DFT results

* zincblende GaAs (space group F-43m), (001)-plane biaxial strain: +3%: Tersoff (force field) volume 23 A^3/atom; vs expt.: unstrained GaAs (F-43m): volume = 22.59 Å³/atom (diffraction)
* rhombohedral Ba2N (barium nitride) (space group R-3m): PBEsol in-plane ρ0 × λ (⊥ c) 22.21 10⁻¹⁶ Ω m², bulk resistivity × MFP, c direction 82.39 10⁻¹⁶ Ω m²
* c-BN, (001)-plane biaxial strain: +1.5%: PET-OMat-S+D3(BJ) (machine-learned potential) average lattice thermal conductivity at 300 K 703.1 W m-1 K-1, lattice thermal conductivity κ⊥ (normal to c) at 300 K 697.9 W m-1 K-1, lattice thermal conductivity κL along c at 300 K 713.4 W m-1 K-1, mean κ_lat of the monoisotopic crystal at T = 300 K 1468 W m-1 K-1; vs expt.: unstrained BN (F-43m): thermal conductivity = 760 W/(m K) (300 K); unstrained BN (cubic, F-43m): thermal conductivity = 6 W/(cm K) (polycrystal), thermal conductivity = 748 W/(m K) (300 K)
* face-centered cubic Hf: PBEsol conduction-electron mean free path at 300 K 2.366 nm
* trigonal ScInYN3 (scandium indium yttrium nitride) (space group P3m1): PET-OMAD-S (machine-learned potential) formation enthalpy -1.2 eV atom⁻¹
* rock-salt CsCl (space group Fm-3m): LDA K0 20 GPa; vs expt.: CsCl (phase not stated): bulk modulus = 18.2 GPa (adiabatic)
* hcp Re (space group P63/mmc): PBE electronic density of states near the Fermi level (within about 0.2 eV) 0.813 states/eV per atom
* cubic Sr4SO3 (space group Pm-3m): PBEsol formation enthalpy -2.5 eV atom⁻¹
* hexagonal SrAg5 intermetallic (space group P6/mmm): WC volume 21 A^3/atom; vs expt.: volume = 21.29 Å³/atom (diffraction)
* rhombohedral TiBaO3, [0001] axis strained by +3%, remaining dimensions unchanged: LDA (remark: doubtful) directional harmonic mean hole mass ⟨1/mh*⟩⁻¹ 1.179 mₑ
* cubic BiK3, same cell size and shape as K3Sb: PBEsol conduction-band effective mass 0.07 mₑ
* B1 BaSe, at a pressure of 8 GPa: B3PW91 calculated energy gap 2.8 eV; vs expt.: BaSe (Fm-3m) at ambient pressure: band gap = 3.7 eV